First-principles data

## HfTaN2 [Pbcm]
PBEsol results
computed energy gap: 0.00 eV

## L10 CoPd
r2SCAN results
computed energy gap: 0.00 eV
experiment: Pd0.5Co0.5 (alloy): band gap = 0 eV (metallic, no gap)

## alpha-PbO2-type magnesium fluoride
HSE06 results
computed energy gap: 9.66 eV
experiment: MgF2 (P42/mnm): band gap = 12.0 eV

## Ba2YInTe5 [Cmc21]
HSE06 results
computed energy gap: 1.40 eV
experiment: band gap = 1.36 eV (powder, diffuse reflectance)

## Y2ScN3 [P-3m1]
DD-r2SCANH with spin-orbit coupling results
computed energy gap: 1.01 eV

## InGaO2 [R-3m]
HSE06 results
computed energy gap: 0.00 eV

## ScInSe2 [R-3m]
r2SCAN results
computed energy gap: 0.37 eV

## CsZnInSe3 [Cmcm]
HSE06 results
computed energy gap: 1.90 eV

## Rb8Li8Mg7VO16 [P1]
HSE06 results
computed energy gap: 1.29 eV

## K3Zn2HF6 [I4/mmm]
HSE06 results
computed energy gap: 5.12 eV

## InSiSe3 [P-31m]
HSE06 results
computed energy gap: 1.50 eV

## barium dititanate [C2]
DD-RSH-CAM with spin-orbit coupling results
computed energy gap: 4.79 eV
experiment: band gap = 3.4 eV (single crystal, optical absorption edge)

## realgar (tetraarsenic tetrasulfide) [P21/c], start: r²SCAN
GW (G₀W₀@r2SCAN) results
computed energy gap: 2.96 eV
experiment: band gap = 2.5 eV (realgar)

## MgHg2Te3 [Cc]
HSE06+D3 results
computed energy gap: 1.19 eV

## Sc3ZrO [Pm-3m]
PBEsol results
computed energy gap: 0.00 eV

## LaBiO4 [C2/c]
HSE06 results
computed energy gap: 2.68 eV

## SrSc2Te4 [Pnma]
HSE06 results
computed energy gap: 1.08 eV

## MgGaAlS4 [I-4]
r2SCAN results
computed energy gap: 3.65 eV

## CuScSeS [C2/m]
HSE06 results
computed energy gap: 1.62 eV

## ScAlCO [R-3m]
DD-RSH-CAM results
computed energy gap: 1.39 eV

## wurtsalt ZnZrN2
HSE06 results
computed energy gap: 3.22 eV

## orthorhombic gadolinium indate
r2SCAN results
computed energy gap: 3.38 eV

## PtSbTe [Pbca]
r2SCAN+rVV10 results
computed energy gap: 0.00 eV

## PdTi15S32 [R3m]
HSE06 results
computed energy gap: 0.59 eV

## MnNiP [P-62m]
r2SCAN+rVV10 results
computed energy gap: 0.00 eV

## ScNi2In [Fm-3m]
r2SCAN results
computed energy gap: 0.00 eV

## Hg8Cd7PtO16 [C2/m]
r2SCAN results
computed energy gap: 0.34 eV

## BiInSe2 [C2/m]
HSE06 results
computed energy gap: 0.00 eV

## Mg2HgCdSe4 [I-42m]
HSE06 results
computed energy gap: 1.94 eV

## CdGaSbS [R3m]
HSE06 results
computed energy gap: 0.87 eV

## In17AlMo3O36 [P1]
HSE06 results
computed energy gap: 3.72 eV

## Sr3Rh2Sn2 [Pbcm]
r2SCAN results
computed energy gap: 0.00 eV